{"compound": "CaSc2O4", "space_group": "I4_1/amd", "method": "SCAN", "calculated largest spacing between adjacent energy levels near the Fermi level [eV]": 4.311, "calculated gap between the highest occupied and lowest unoccupied levels [eV]": 4.311}
{"compound": "AgCu2BiF8", "space_group": "I-4", "system": "neutral Ag on the Cu site (site 2 of 2), cell size N_atoms = 24", "method": "LDA", "calculated largest spacing between adjacent energy levels near the Fermi level [eV]": 2.962, "calculated gap between the highest occupied and lowest unoccupied levels [eV]": 0.000}
{"compound": "MgNb2S4", "space_group": "Pnnm", "method": "HSE06", "calculated largest spacing between adjacent energy levels near the Fermi level [eV]": 0.929, "calculated gap between the highest occupied and lowest unoccupied levels [eV]": 0.929}
{"compound": "ordered Rb0.8K0.2F", "space_group": "I4/m", "method": "r²SCANh", "calculated largest spacing between adjacent energy levels near the Fermi level [eV]": 7.387, "calculated gap between the highest occupied and lowest unoccupied levels [eV]": 7.387}
{"compound": "Rb3K2CuSb2", "space_group": "R-3m", "method": "r²SCAN+D3(BJ)", "calculated largest spacing between adjacent energy levels near the Fermi level [eV]": 1.412, "calculated gap between the highest occupied and lowest unoccupied levels [eV]": 1.412}
{"compound": "In5Al2PAs6", "space_group": "Imm2", "method": "HSE06", "calculated largest spacing between adjacent energy levels near the Fermi level [eV]": 1.033, "calculated gap between the highest occupied and lowest unoccupied levels [eV]": 1.033}
{"compound": "zircon-type ScVO4", "space_group": "I41/amd", "system": "Pb substituting for Sc, 25% Pb", "method": "MS-B86bl", "remark": "doubtful: the moment doesn't fit the electron count, so bands are partly filled on this k-mesh", "calculated largest spacing between adjacent energy levels near the Fermi level [eV]": 1.189, "calculated gap between the highest occupied and lowest unoccupied levels [eV]": 0.000, "experiment": "undoped ScVO4 (I41/amd): optical gap 3.49 eV (77 K, lowest band of the luminescence excitation spectrum)"}
{"compound": "BiTaO4", "space_group": "P-1", "system": "Lu replacing Bi (site 2 of 2), 1/4 substitution", "method": "SCAN+rVV10", "calculated largest spacing between adjacent energy levels near the Fermi level [eV]": 3.414, "calculated gap between the highest occupied and lowest unoccupied levels [eV]": 3.414, "experiment": "undoped BiTaO4 (P-1): band gap 2.77 eV (powder, UV-visible diffuse reflectance)"}
{"compound": "Cs3H2Br", "space_group": "P-3m1", "system": "neutral H-site vacancy, cell size N_atoms = 24", "method": "r2SCAN", "calculated largest spacing between adjacent energy levels near the Fermi level [eV]": 2.256, "calculated gap between the highest occupied and lowest unoccupied levels [eV]": 0.660}
{"compound": "Al4As3Sb", "space_group": "P3m1", "method": "GW (G₀W₀@PBEsol)", "calculated largest spacing between adjacent energy levels near the Fermi level [eV]": 1.006, "calculated gap between the highest occupied and lowest unoccupied levels [eV]": 1.006}
{"compound": "geikielite (MgTiO3)", "system": "Sn replacing Ti, 1/8 substitution", "method": "AM05", "calculated largest spacing between adjacent energy levels near the Fermi level [eV]": 3.619, "calculated gap between the highest occupied and lowest unoccupied levels [eV]": 3.619, "experiment": "undoped MgTiO3 (R-3): band gap 3.7 eV (298 K)"}
{"compound": "GaI2", "space_group": "C2", "method": "HSE06", "calculated largest spacing between adjacent energy levels near the Fermi level [eV]": 3.468, "calculated gap between the highest occupied and lowest unoccupied levels [eV]": 3.468}
{"compound": "LaAuO", "space_group": "P4/nmm", "method": "vdW-DF2", "calculated largest spacing between adjacent energy levels near the Fermi level [eV]": 0.452, "calculated gap between the highest occupied and lowest unoccupied levels [eV]": 0.452}
{"compound": "NaAlPb2O6", "space_group": "R3", "method": "SCAN+rVV10", "calculated largest spacing between adjacent energy levels near the Fermi level [eV]": 0.911, "calculated gap between the highest occupied and lowest unoccupied levels [eV]": 0.911}
{"compound": "Tl2BiAsTe4", "space_group": "P2/m", "system": "Si replacing As, 1/4 substitution", "method": "HSE06", "calculated largest spacing between adjacent energy levels near the Fermi level [eV]": 0.250, "calculated gap between the highest occupied and lowest unoccupied levels [eV]": 0.000}
{"compound": "ZrSn2O6", "space_group": "P-31m", "method": "DD-PBE0", "calculated largest spacing between adjacent energy levels near the Fermi level [eV]": 5.566, "calculated gap between the highest occupied and lowest unoccupied levels [eV]": 5.566}
{"compound": "ordered Zr0.5Ti0.5I2", "system": "Nb replacing Zr in a sheet, 1/6 substitution", "method": "HISS", "remark": "doubtful", "calculated largest spacing between adjacent energy levels near the Fermi level [eV]": 1.177, "calculated gap between the highest occupied and lowest unoccupied levels [eV]": 1.177}
{"compound": "Ga7As5Sb2", "space_group": "P1", "system": "neutral Ga on the As site (site 3 of 5), cell size N_atoms = 28", "method": "HSE06", "calculated largest spacing between adjacent energy levels near the Fermi level [eV]": 0.608, "calculated gap between the highest occupied and lowest unoccupied levels [eV]": 0.000}
{"compound": "ScIn4N5", "space_group": "Cm", "system": "Al substituting for In (site 4 of 4), 1 in 12", "method": "SCAN+rVV10", "calculated largest spacing between adjacent energy levels near the Fermi level [eV]": 0.954, "calculated gap between the highest occupied and lowest unoccupied levels [eV]": 0.954}
{"compound": "LiRh4GaO8", "space_group": "F-43m", "system": "neutral Ga on the Rh site, cell size N_atoms = 56", "method": "DD-r²SCANH", "calculated largest spacing between adjacent energy levels near the Fermi level [eV]": 2.731, "calculated gap between the highest occupied and lowest unoccupied levels [eV]": 2.731}
{"compound": "ordered Sn0.0625Si0.9375", "space_group": "Pmm2", "method": "evGW0@PBEsol", "calculated largest spacing between adjacent energy levels near the Fermi level [eV]": 0.583, "calculated gap between the highest occupied and lowest unoccupied levels [eV]": 0.583}
{"compound": "Mn2GeBr6", "space_group": "C2/m", "system": "S replacing Br (next to 2 Ge and 1 Mn), 1/24 substitution", "method": "rVV10", "calculated largest spacing between adjacent energy levels near the Fermi level [eV]": 0.866, "calculated gap between the highest occupied and lowest unoccupied levels [eV]": 0.303}
{"compound": "Rb2KMnF6", "space_group": "I4/m", "system": "neutral F vacancy (4-fold site), 30-atom cell", "method": "HISS", "remark": "doubtful", "calculated largest spacing between adjacent energy levels near the Fermi level [eV]": 3.231}
{"compound": "AgInTe2", "space_group": "I-42d", "method": "DD-r²SCANH", "calculated largest spacing between adjacent energy levels near the Fermi level [eV]": 1.040, "calculated gap between the highest occupied and lowest unoccupied levels [eV]": 1.040, "experiment": "band gap 0.95 eV (chalcopyrite)"}